DFT results

PtCo2NiGe4 (Pm); PET-OMat-S (machine-learned potential); cell volume per atom 14 Å³/atom
Hf$_{2}$AlN MAX phase; PET-OMat-S (machine-learned potential); cell volume per atom 16 Å³/atom
BaZrO$_{3}$ (#140); SevenNet-0+D3(BJ) (machine-learned potential); cell volume per atom 15 Å³/atom [observed: BaZrO3 (Pm-3m): volume 14.73 Å³/atom (diffraction)]
SnO$_{2}$ (#164); CHGNet 0.3.0+D3(BJ) (machine-learned potential); cell volume per atom 14 Å³/atom [observed: SnO2 (P42/mnm): volume 11.97 Å³/atom (diffraction)]
NbSn$_{2}$S$_{4}$Se$_{2}$ (#12); r2SCAN+D3(BJ); cell volume per atom 23 Å³/atom
HfTiCu (#123); DFT-PBEsol; cell volume per atom 16 Å³/atom
KTaO$_{3}$ (#148); DFT-r2SCAN; cell volume per atom 15 Å³/atom [observed: KTaO3 (Pm-3m): volume 12.69 Å³/atom (298 K, diffraction)]
NaBiW$_{2}$O$_{8}$ (#12); DFT-HSE06; cell volume per atom 14 Å³/atom